Calculated properties

Crystal; Symmetry; System; Theory; Mean atomic volume [A^3/atom]; measured
hexagonal close-packed Mg; -; -; DFT (r2SCAN); 22.6; volume 23.79 Å³/atom (diffraction)
WNbCSi; P3m1; -; DFT (r2SCAN); 13.2; -
ordered Cd0.5Zn0.5S; P3m1; -; DFT (PBEsol); 22.0; -
ScAlN2; P-4m2; -1.6% biaxial strain in the (001) plane; r2SCAN+rVV10; 12.2; -
TiW3Al2C2; P3m1; -; DFT (PBEsol); 13.1; -
β-Si3N4; P63/m; started as P63; DFT (r2SCAN); 10.4; volume 10.39 Å³/atom (150 K, diffraction)
rock-salt YSe; Fm-3m; -; DFT (PBEsol); 23.0; volume 23.76 Å³/atom (diffraction)
delafossite LaCuO2; -; -; DFT (PBEsol); 17.7; volume 18.10 Å³/atom (diffraction)
kotulskite (PdTe); P63/mmc; -2.4% uniaxial strain along [0001]; PET-OMat-S (machine-learned potential); 21.8; unstrained PdTe (P63/mmc): volume 21.17 Å³/atom (diffraction)
Cu3Au-type Au3Pd; -; -; DFT (PBEsol); 16.3; -
AlB2-type LuB2; P6/mmm; -; DFT (r2SCAN); 11.1; volume 11.26 Å³/atom (diffraction)
wurtzite ZnO; P63mc; +1% biaxial strain in the (0001) plane; DFT (PBE); 12.6; unstrained ZnO (P63mc): volume 11.90 Å³/atom (293 K, diffraction)